DFT results

As measured, CoMnGe (hexagonal Ni2In-type, P63/mmc) has an ordered moment of 2.4 μB (for Mn, NMR).
Task: estimate the DFT-PBEsol result for CoMnGe (space group #189).
Answer: stiffness matrix element C13 158.6 GPa, stiffness matrix element C33 224.3 GPa, stiffness matrix element C44 92.96 GPa, highest spin magnetic moment among all atomic sites 3.117 μB, polycrystalline Poisson's ratio ν (Hill average) 0.337 and aggregate compressional wave velocity VP 5.558 km s⁻¹

Q: What does DFT-PBEsol give for Ni replacing In (6-fold site) in In3S4 (space group #141) (substituted fraction x = 1/12)?
A: The lattice parameter c is 10.96 Å, the ⟨dNN⟩ (dopant site, 6-fold coordination) is 2.338 Å and the ΔV_atom/V_atom is -5.702 %.